Computed values

AgRhCo4Al6 (I4/mmm); DFT (PBEsol); DOS within ~0.4 eV of EF 0.443 states/eV per atom; GH 97.42 GPa; Young's modulus (Voigt–Reuss–Hill average) 247.8 GPa; highest Gamma-point phonon wavenumber of the calculated cell 386.9 cm⁻¹; excess enthalpy over a mechanical mixture of P4/mmm RhCo2Al3 and P4/mmm AgCo2Al3 23.82 meV/atom; polycrystalline Poisson's ratio ν (Hill average) 0.272
RuC2 (Immm); DFT-LDA; DOS within ~0.4 eV of EF 0.425 states/eV per atom
Ta3Ga3B (Imm2); DFT (PBEsol); DOS within ~0.4 eV of EF 0.358 states/eV per atom; highest Gamma-point phonon wavenumber of the calculated cell 639.3 cm⁻¹
Fe3Ni3Zn2C2 (Fmmm); DFT-LDA; DOS within ~0.4 eV of EF 0.839 states/eV per atom; spin polarization near the Fermi level -30.58 %; maximum site-projected spin moment 1.412 Bohr magnetons
Ti3CoIr2Al6 (Cmmm); OFR2; DOS within ~0.4 eV of EF 0.653 states/eV per atom
ordered ZrNbSn0.5Ge0.5 (Cmcm); r2SCAN+SOC; DOS within ~0.4 eV of EF 0.543 states/eV per atom
Ti2TaMoNb2C6 (C2), -1% biaxial strain in the (001) plane; MN15-L; DOS within ~0.4 eV of EF 0.302 states/eV per atom
Mg2NiAl3 (P6_3/mmc); DFT-LDA; DOS within ~0.4 eV of EF 0.329 states/eV per atom
Ti2NbIr9 (P-3m1); r2SCAN meta-GGA; DOS within ~0.4 eV of EF 0.558 states/eV per atom; GH 200.3 GPa; Young's modulus (Voigt–Reuss–Hill average) 499.4 GPa; highest Gamma-point phonon wavenumber of the calculated cell 258.1 cm⁻¹; excess enthalpy over a mechanical mixture of Pm-3m TiIr3 and Pm-3m NbIr3 -10.94 meV/atom; polycrystalline Poisson's ratio ν (Hill average) 0.246
MgCu (P4/mmm); r2SCAN+D3(BJ); DOS within ~0.4 eV of EF 0.282 states/eV per atom; isotropically averaged Drude plasma energy 8.661 eV; unscreened plasma energy in the basal plane 8.651 eV; c-axis Drude plasma frequency 8.680 eV; direction-averaged resistivity scaling figure of merit (ρ0λ) 8.338 10⁻¹⁶ Ω m²; ρ0λ within the basal plane 8.343 10⁻¹⁶ Ω m²
ordered MgZn0.5Cd0.5In (P-4m2); vdW-DF-cx; DOS within ~0.4 eV of EF 0.345 states/eV per atom
ordered Hf0.5Zr1.5TaN3 (P-6m2); optB86b-vdW; DOS within ~0.4 eV of EF 0.364 states/eV per atom
InAlB2Sb3P (Pmm2); DFT (PBEsol); DOS within ~0.4 eV of EF 0.232 states/eV per atom; GH 33.56 GPa; Young's modulus (Voigt–Reuss–Hill average) 86.74 GPa; highest Gamma-point phonon wavenumber of the calculated cell 598.3 cm⁻¹; excess enthalpy over a mechanical mixture of Pmm2 InAlB2P4 and Pmm2 InAlB2Sb4 20.73 meV/atom; polycrystalline Poisson's ratio ν (Hill average) 0.292
ScPtNiZn (F222); HISS; DOS within ~0.4 eV of EF 0.287 states/eV per atom
HfPtZn (P2_1/m); HSE06 hybrid DFT; DOS within ~0.4 eV of EF 0.298 states/eV per atom
antiperovskite ZnCo3N; r2SCAN meta-GGA; DOS within ~0.4 eV of EF 0.615 states/eV per atom; spin polarization near the Fermi level -50.08 %; highest Gamma-point phonon wavenumber of the calculated cell 653.6 cm⁻¹; maximum site-projected spin moment 1.226 Bohr magnetons
Sn7Ge4Si (P3m1); v2-sregTM; DOS within ~0.4 eV of EF 0.109 states/eV per atom
L12 CrNi3 (Pm-3m); DFT (PBEsol); DOS within ~0.4 eV of EF 1.216 states/eV per atom; spin polarization near the Fermi level 64.74 %; highest Gamma-point phonon wavenumber of the calculated cell 311.6 cm⁻¹; maximum site-projected spin moment 2.016 Bohr magnetons
AlSbO2 (C2/m); TM; DOS within ~0.4 eV of EF 0.161 states/eV per atom
AlB2-type MgB2 (P6/mmm); r2SCAN meta-GGA; DOS within ~0.4 eV of EF 0.214 states/eV per atom; GH 124.6 GPa; Young's modulus (Voigt–Reuss–Hill average) 294.7 GPa; elastic stiffness constant C11 441.5 GPa; elastic stiffness constant C12 53.40 GPa; elastic stiffness constant C13 43.52 GPa; vs measured: shear modulus = 115.6 GPa (polycrystal, 295 K, resonant ultrasound spectroscopy), Young's modulus = 273.5 GPa (ceramic, resonant ultrasound spectroscopy)
ordered In0.5Al2.5As2Bi (P3m1); LAK; DOS within ~0.4 eV of EF 0.135 states/eV per atom
Ca2Mg4Pd3Pt (Amm2); r2SCAN meta-GGA; DOS within ~0.4 eV of EF 0.348 states/eV per atom; highest Gamma-point phonon wavenumber of the calculated cell 334.0 cm⁻¹; excess enthalpy over a mechanical mixture of I4/mmm CaMg2Pt2 and I4/mmm CaMg2Pd2 -0.742 meV/atom
Mo8Al3B (P422); MS1; DOS within ~0.4 eV of EF 0.661 states/eV per atom
Ru3ZrSi2 (P-3m1); WC; DOS within ~0.4 eV of EF 0.213 states/eV per atom
Nb3Mo2WB6 (C2); LAK; DOS within ~0.4 eV of EF 0.342 states/eV per atom
VW2NbSi8 (P4/mmm); vdW-DF; DOS within ~0.4 eV of EF 0.291 states/eV per atom
Mg2Y6Ga3Si (I4mm), -2.4% biaxial strain in the (001) plane; LDA (VWN); DOS within ~0.4 eV of EF 0.698 states/eV per atom
Mn2PtNi9 (P-3m1); AM05; DOS within ~0.4 eV of EF 1.315 states/eV per atom; spin polarization near the Fermi level -21.56 %; maximum site-projected spin moment 3.339 Bohr magnetons
Mg2NbPd3 (P4/mmm); r2SCAN meta-GGA; DOS within ~0.4 eV of EF 0.425 states/eV per atom
HfZrV10 (C2/m), +1.6% biaxial strain in the (001) plane; DFT (PBEsol); DOS within ~0.4 eV of EF 1.609 states/eV per atom; mean in-plane stress (negative in compression) 1.944 GPa
LaCo2SiGe (I4mm); DFT-LDA; DOS within ~0.4 eV of EF 0.839 states/eV per atom
Sr4BaZn (P4/mmm); HSE06 hybrid DFT; DOS within ~0.4 eV of EF 1.040 states/eV per atom; highest Gamma-point phonon wavenumber of the calculated cell 108.2 cm⁻¹